Calculated properties

1. tetragonal Ga$_{4}$P$_{3}$As in P$\bar{4}$m2, -2.4% biaxial strain in the (001) plane: r²SCAN+D3(BJ) energy relative to the unstrained cell 11.62 meV/atom, mean in-plane stress, positive in tension -3.794 GPa
2. rhombohedral ScAl$_{3}$O$_{6}$ in R$\bar{3}$: SevenNet-0 (machine-learned potential) transverse speed of sound in a polycrystal 5.231 km/s, elastic Debye temperature 819.6 K
3. cubic arsenic monoselenide (AsSe) in Fm$\bar{3}$m: DFT (LDA) volume 20 Å³ per atom; vs measured: AsSe (P21/c): volume = 26.68 Å³/atom (diffraction)
4. CuPt-ordered AlGaAs$_{2}$: GFN1-xTB (tight binding) bulk modulus 61 GPa